Computed values

crystal & space group & system & measured & method & remark & result \\
\hline
Al2NiRu (110) & P4/mmm & 6.3 Å film & - & PBEsol & - & electron work function 4.86 eV \\
BiLiI4 & Imma & - & - & r²SCAN & - & theoretical energy gap 2.03 eV \\
trigonal tellurium (0001) & P3_121 & 7.9 Å film & Te (P3121): work function = 4.95 eV & PBEsol+D3 & - & electron work function 4.67 eV \\
MgZnO2 & R3m & (11-20) surface, 8.2 Å film & - & HSEsol & - & electron affinity 3.33 eV \\
Cd5PbSe3S2Te & Cm & - & - & HSE06@PBE & - & theoretical energy gap 1.38 eV \\
cobalt aluminide & P2_13 & neutral aluminum antisite on the cobalt site (AlCo), 32-atom cell & - & PBE & doubtful & net spin magnetic moment per cell 3.022 μ_B \\
Ti3CN2 & P-3m1 & - & - & PET-MAD-S 1.6 (machine-learned potential) & without LO-TO splitting & top zone-centre optical mode 609 1/cm \\
MoGeSi & I4mm & - & - & PBE & - & a 3.278 Å; lattice parameter c 8.088 Å \\
anatase-type tin dioxide (001) & I4_1/amd & 10.4 Å film & SnO2 (P42/mnm): ionisation energy = 8.6 eV & HSE06 & doubtful: the step to a band edge, which was taken from another method's bands, may not hold here & ionization potential 7.53 eV \\
TiWN2 & P-6m2 & (11-20) surface, 8.5 Å film & - & PBE & - & electron work function 4.26 eV \\
galena (PbS) & Fm-3m & neutral S-on-Pb antisite, 32-atom cell, S-rich & - & PBEsol & - & formation energy 1.71 eV \\
Ge2BiSbTe5 (010) & Cm & 6.2 Å film & - & PBE & - & mean nearest-neighbor separation 2.794 Å; extent of the slab's atomic coordinates along the surface normal 3.618 Å; shortest nearest-neighbor distance 2.711 Å \\
Mo3WS7Te & P3m1 & substitutional vanadium impurity at the molybdenum site (site 3 of 3), 1 in 9 & - & PET-OMat-S+D3(BJ) (machine-learned potential) & - & substitution energy -0.07 eV \\
Nb2TiN3 & Cmcm & substitutional hafnium impurity at the niobium site (HfNb) (site 1 of 2), 12.5% Hf & - & r²SCAN+SOC & - & near-Fermi-level density of states (DOS, window half-width ≈ 0.4 eV) 0.380 states/eV per atom \\
NiIrGeSi (010) & Pmc2_1 & 17.8 Å film & - & r²SCAN & doubtful: it includes the strain energy of another functional's geometry & surface formation energy 2.58 J/m² \\
zinc-blende AlAs & F-43m & (110) surface, 4.0 Å film & AlAs (F-43m): ionisation energy = 6 eV & vdW-DF & - & ionization potential 5.61 eV \\